Simulation summary

ordered TaW0.8Mo0.2 (space group P4/mmm) by EAM (force field) → Voigt–Reuss–Hill shear modulus 99.68 GPa, E_Hill 262.3 GPa, elastic modulus C11 343.7 GPa, elastic modulus C12 183.7 GPa, elastic modulus C13 184.1 GPa, elastic modulus C33 344.3 GPa
CuInSe2 (copper indium diselenide) (space group I-42m) by HSE06 → Voigt–Reuss–Hill shear modulus 7.59 GPa, E_Hill 20.33 GPa, elastic modulus C11 35.00 GPa, elastic modulus C12 25.16 GPa, elastic modulus C13 11.64 GPa, elastic modulus C33 28.70 GPa; vs lab value: CuInSe2 (I-42d): shear modulus 21.81 GPa (polycrystal, 295 K, from pulse-echo speeds of sound), Young's modulus 58.94 GPa (polycrystal, 295 K, from pulse-echo speeds of sound)